[PBE] B20 MnSi, (001) plane strained biaxially by -1%: volume = 11.4 Å^3/atom; vs expt.: unstrained MnSi (P213): volume = 11.84 Å³/atom (diffraction)
[PET-OMat-S (machine-learned potential)] NaCdHBr₂ [No. 47], under 5 GPa: volume = 20.5 Å^3/atom
[PBE] CsTe₂O₆ [No. 166]: volume = 16.4 Å^3/atom; vs expt.: volume = 15.55 Å³/atom (298 K, diffraction)
[CHGNet 0.3.0 (machine-learned potential)] D022 VNi₃: volume = 11.1 Å^3/atom; vs expt.: volume = 11.14 Å³/atom (diffraction)